According to PW91, rock-salt ClLi has an electron effective mass of 0.47 m_e.
At the r2SCAN level, MgGeO3 in R-3c shows an electron effective mass of 0.35 m_e.
At the r2SCAN+rVV10 level, alpha-B in R-3m (remark: doubtful) shows an electron effective mass of 0.58 m_e. In experiments on B (β-rhombohedral, R-3m), the electron mass is 4.5 m_e.
According to LDA (VWN), fluorite CdF2 in Fm-3m (on the lattice of CaF2) has an electron effective mass of 0.36 m_e. When unstrained CdF2 (Fm-3m) is measured, the electron mass is 0.4 m_e.
At the PBEsol level, zinc-blende OZn (at 9 gigapascals) shows an electron effective mass of 0.13 m_e. Experiment gives OZn (phase not stated) at ambient pressure an electron mass of 0.24 m_e (single crystal, bare mass, above LO phonon frequency, Faraday effect).
According to PBE, BGaNP in P3m1 (biaxial ε∥ = +2.4%, (0001) plane) has an electron effective mass of 0.21 m_e.
At the mBJ level, C2SiZr in R3m shows an electron effective mass of 0.55 m_e.
According to rSCAN, zinc-blende CdSe in F-43m (+2.4% biaxial strain in the (111) plane, other dimensions held) has an electron effective mass of 0.09 m_e. Experiment gives CdSe (F-43m) an electron mass of 0.119 m_e (film, doped, 10.5 nm, 4.2 K, cyclotron resonance).
According to PBE, rock-salt FNa (-2% axial strain in the [110] direction) has an electron effective mass of 0.56 m_e.
At the LDA level, ordered Ga0.75Al0.25Sb in R3m (remark: doubtful: the gap is so narrow that the bands may be inverted) shows an electron effective mass of 0.02 m_e.
At the PBEsol level, ordered KI0.5Cl0.5 in P4/mmm shows an electron effective mass of 0.38 m_e.
According to PBEsol, Li8O3Se in Pm-3m has an electron effective mass of 0.56 m_e.